Computed values

When FeNi3 (Pm-3m) is measured, the volume is 11.14 Å³/atom (diffraction). Calculations on FeNi$_{3}$ (space group Pmmn, No. 59) with EAM (force field) yield a volume of 11 Å³/atom.
Calculations on MgCdAl4O8 (space group F-43m) with MACE-MPA-0+D3(BJ) (machine-learned potential) yield a volume of 10 Å³/atom.
Calculations on AlGa$_{2}$Li$_{3}$O$_{6}$ (space group C2/m, No. 12) with GGA-PBEsol yield a volume of 8 Å³/atom.
With PET-OMat-S (machine-learned potential), we obtain for O$_{6}$Si$_{2}$Sn (space group C2/c, No. 15) a volume of 13 Å³/atom.
With PBE+D3(BJ), we obtain for MoReS$_{8}$W$_{2}$ (space group Pm, No. 6) a volume of 17 Å³/atom.
With DFT-LDA, we obtain for LuN$_{2}$Y (space group P4/mmm, No. 123) a volume of 13 Å³/atom.
Experiment gives CdO (Fm-3m) a volume of 12.94 Å³/atom (diffraction). With r²SCAN, we obtain for zinc-blende cadmium oxide a volume of 17 Å³/atom.
With PBE+D3(BJ), we obtain for Se$_{4}$TaW (space group Pmmn, No. 59) a volume of 21 Å³/atom.
Calculations on In2Al3B3N8 (space group Pm) with rev-vdW-DF2 yield a volume of 10 Å³/atom.
Calculations on AuCu$_{3}$Sn$_{4}$ (space group P$\bar{3}$m1, No. 164) with SevenNet-l3i5 (machine-learned potential) yield a volume of 20 Å³/atom.
With MACE-MPA-0 (machine-learned potential), we obtain for NbTa$_{2}$Te$_{6}$ (space group C2/m, No. 12) a volume of 27 Å³/atom.
With SevenNet-l3i5 (machine-learned potential), we obtain for B8P3N5 (space group Cm) (remark: doubtful: it relaxed to a cell whose proportions differ from the given one's by over 8%) a volume of 8 Å³/atom.
With PET-OMAD-S (machine-learned potential), we obtain for ordered InSb$_{0.25}$P$_{0.75}$ (space group P$\bar{4}$3m, No. 215) a volume of 28 Å³/atom.
Calculations on Sn4S6TeSe (space group Cm) with PET-OMAD-S (machine-learned potential) yield a volume of 24 Å³/atom.
Calculations on Al$_{2}$CHf$_{6}$N (space group C2/m, No. 12) with r²SCAN yield a volume of 17 Å³/atom.
With PET-OMat-S (machine-learned potential), we obtain for S$_{8}$SnTiZr$_{2}$ (space group C2/m, No. 12) a volume of 23 Å³/atom.